tetragonal SnAu2MgCa (I-4m2, #119) was studied in PBEsol, where its minimum optical phonon frequency ω_min at the Γ point (imaginary modes negative) equals 51.14 cm-1.
Within rev-vdW-DF2, Ir2ZnGe (Fm-3m) is found to have a minimum optical phonon frequency ω_min at the Γ point (imaginary modes negative) of 135.6 cm-1.
Within PET-MAD-S 1.6 (machine-learned potential), monoclinic GaAuAg2F6 (C2/m, #12) is found to have a minimum optical phonon frequency ω_min at the Γ point (imaginary modes negative) of 46.93 cm-1.
HfAuGa (F-43m) was studied in WC, where its minimum optical phonon frequency ω_min at the Γ point (imaginary modes negative) equals 156.4 cm-1.
NbAu3 (P63/mmc) was studied in PBEsol, where its minimum optical phonon frequency ω_min at the Γ point (imaginary modes negative) equals 23.77 cm-1, its e-ph resistivity at 300 K (I ∥ ab) equals 70.16 uOhm cm, its phonon-limited electrical resistivity ρ_c at 300 K equals 77.81 uOhm cm, its dimensionless electron–phonon coupling λ_el-ph equals 0.859 and its electron mean free path λ (300 K) equals 2.265 nm.
Within PBEsol, YNiHgGe2 (I-4m2) is found to have a minimum optical phonon frequency ω_min at the Γ point (imaginary modes negative) of 26.42 cm-1.
Within r2SCAN, orthorhombic Cu5Rh (Cmmm, #65) is found to have a minimum optical phonon frequency ω_min at the Γ point (imaginary modes negative) of 144.1 cm-1.
Within PBEsol, KLiPdCl6 (P312) (-2.4% biaxial strain in the (11-20) plane, other dimensions held) is found to have a minimum optical phonon frequency ω_min at the Γ point (imaginary modes negative) of 35.87 cm-1, a mean clamped-ion dielectric constant of 3.779 and a static refractive index n(0) averaged over directions of 1.944.
Ge2As2Te5 (P-3m1) (-2.25% uniaxial strain along [11-20], other dimensions held) was studied in r2SCAN+rVV10, where its minimum optical phonon frequency ω_min at the Γ point (imaginary modes negative) equals -73.58 cm-1.
monoclinic Si2S3O (C2, #5) ((010)-plane biaxial strain: +2%) was studied in PBEsol, where its minimum optical phonon frequency ω_min at the Γ point (imaginary modes negative) equals 97.40 cm-1.
TaPt2SSe5 (P3m1) was studied in r2SCAN+D3(BJ), where its minimum optical phonon frequency ω_min at the Γ point (imaginary modes negative) equals 20.01 cm-1.
orthorhombic Rh3Ru3MoW (Amm2, #38) was studied in PBEsol, where its minimum optical phonon frequency ω_min at the Γ point (imaginary modes negative) equals 118.9 cm-1, its dimensionless electron–phonon coupling λ_el-ph equals 0.297 and its electron mean free path λ (300 K) equals 9.662 nm.
Within PET-OMAD-S+D3(BJ) (machine-learned potential), trigonal SnHf2SSe5 (P3m1, #156) (uniaxially strained by +2.4% along [11-20], zero transverse strain) is found to have a minimum optical phonon frequency ω_min at the Γ point (imaginary modes negative) of 23.59 cm-1.
Ag2CuGeTe4 (I-42m) was studied in PBEsol, where its minimum optical phonon frequency ω_min at the Γ point (imaginary modes negative) equals 45.55 cm-1.
trigonal ordered Mg0.5Cd0.5Mn2Te3 (P3m1, #156) was studied in r2SCAN (remark: not the ground state), where its minimum optical phonon frequency ω_min at the Γ point (imaginary modes negative) equals 20.02 cm-1.
Within PBEsol, rhombohedral ordered Cd0.6Hg0.4S (R3m, #160) is found to have a minimum optical phonon frequency ω_min at the Γ point (imaginary modes negative) of 21.94 cm-1.
Within PBEsol, orthorhombic ordered BeTe0.75Se0.25 (Amm2, #38) ((010)-plane biaxial strain: +3%) is found to have a minimum optical phonon frequency ω_min at the Γ point (imaginary modes negative) of 28.30 cm-1.
Within PBEsol, Ca5B3O9F (Cm) (at 4 GPa) is found to have a minimum optical phonon frequency ω_min at the Γ point (imaginary modes negative) of 10.13 cm-1, a mean clamped-ion dielectric constant of 3.026 and a static refractive index n(0) averaged over directions of 1.740.
Within PET-OMAD-S (machine-learned potential), gahnite (Al2ZnO4) ([110] axis strained uniaxially by -2.25%) is found to have a minimum optical phonon frequency ω_min at the Γ point (imaginary modes negative) of 181.4 cm-1.
monoclinic Ni3Ti2 (C2/m, #12) was studied in MACE-MPA-0 (machine-learned potential), where its minimum optical phonon frequency ω_min at the Γ point (imaginary modes negative) equals 119.4 cm-1.
hexagonal Ag2Ni3Y (P6/mmm, #191) was studied in PBEsol, where its minimum optical phonon frequency ω_min at the Γ point (imaginary modes negative) equals -59.93 cm-1.
monoclinic PdNi5B6 (Cm, #8) was studied in PBEsol, where its minimum optical phonon frequency ω_min at the Γ point (imaginary modes negative) equals 148.6 cm-1.
Within PET-MAD-S 1.6 (machine-learned potential), tetragonal Au2LaSi2 (I4/mmm, #139) is found to have a minimum optical phonon frequency ω_min at the Γ point (imaginary modes negative) of 49.07 cm-1.
hexagonal AlMoB4 (P6/mmm, #191) ([1-100] axis strained uniaxially by -0.8%) was studied in PBEsol, where its minimum optical phonon frequency ω_min at the Γ point (imaginary modes negative) equals 140.5 cm-1.
Within HISS, trigonal IrNaS2 (P-3m1, #164) is found to have a minimum optical phonon frequency ω_min at the Γ point (imaginary modes negative) of 120.6 cm-1.
monoclinic TeBr3 (Cm, #8) was studied in rVV10, where its minimum optical phonon frequency ω_min at the Γ point (imaginary modes negative) equals 32.12 cm-1.
monoclinic In2MgCl4 (C2/m, #12) was studied in r2SCAN+rVV10, where its minimum optical phonon frequency ω_min at the Γ point (imaginary modes negative) equals 30.18 cm-1.
monoclinic ThLi2Rb2O4 (C2/m, #12) ((010)-plane biaxial strain: +0.75%) was studied in r2SCAN+D3(BJ)-ATM, where its minimum optical phonon frequency ω_min at the Γ point (imaginary modes negative) equals 45.19 cm-1, its mean clamped-ion dielectric constant equals 3.213 and its static refractive index n(0) averaged over directions equals 1.792.
tetragonal Al5AgTi (P4/mmm, #123) was studied in HSE06, where its minimum optical phonon frequency ω_min at the Γ point (imaginary modes negative) equals 105.9 cm-1.
tetragonal PbCl4 (I-42m, #121) (pressurized to 6 GPa) was studied in rVV10, where its minimum optical phonon frequency ω_min at the Γ point (imaginary modes negative) equals 51.60 cm-1.
When unstrained WSe2 (P63/mmc) is measured, the thermal conductivity is 40 W/(m K) (in the basal plane, 295 K, time-domain thermoreflectance). Within r2SCAN+D3(BJ), 2H-WSe2 (applied [11-20]–[0001] shear of +4.5%) is found to have a minimum optical phonon frequency ω_min at the Γ point (imaginary modes negative) of 18.24 cm-1, an orientation-averaged phonon thermal conductivity at 300 K of 37.97 W m⁻¹ K⁻¹, a phonon thermal conductivity perpendicular to the c-axis at 300 K of 55.95 W m⁻¹ K⁻¹ and an average lattice thermal conductivity of the isotopically pure crystal at 300 K of 40.91 W m⁻¹ K⁻¹.
cubic In2MgCa (Fm-3m, #225) was studied in SevenNet-l3i5 (machine-learned potential), where its minimum optical phonon frequency ω_min at the Γ point (imaginary modes negative) equals 77.42 cm-1.